In2Na2GeSe6 (Cc) by vdW-DF2 → lattice parameter a 13.288 Å, lattice constant b 8.300 Å, lattice parameter c 13.426 Å, β angle 109.37 degrees
SrGeO3 (Pm-3m) by B3LYP → formation energy from the elements -2.29 eV per atom
Ga3Sc5 (P63/mcm) by revPBE → magnetic moment 0.00 μB per atom
OsO4 (C2/c) by RPBE → formation energy from the elements -1.04 eV per atom; vs experiment: formation enthalpy -394.1 kJ/mol, or -0.8169 eV/atom (yellow, 298 K)
Bi4Ge3O12 (I-43d) by rev-vdW-DF2 → formation energy from the elements -1.58 eV per atom
alpha-Sm (R-3m) by vdW-DF3-opt2 → vL 3.04 km s⁻¹, shear sound velocity 1.75 km s⁻¹, θ_Debye 181 K; vs experiment: longitudinal speed of sound 2.89 km/s, transverse speed of sound 1.64 km/s, Debye temperature 169 K (calorimetric)
B19 TiPt (Pmma) by vdW-DF2 → lattice parameter a 4.761 Å, lattice constant b 2.844 Å, lattice parameter c 4.987 Å; vs experiment: a = 4.59 Å (powder, X-ray diffraction, on the paper's own axes)
KAsSe2 (Cc) by r2SCAN0 → calculated Eg 3.25 eV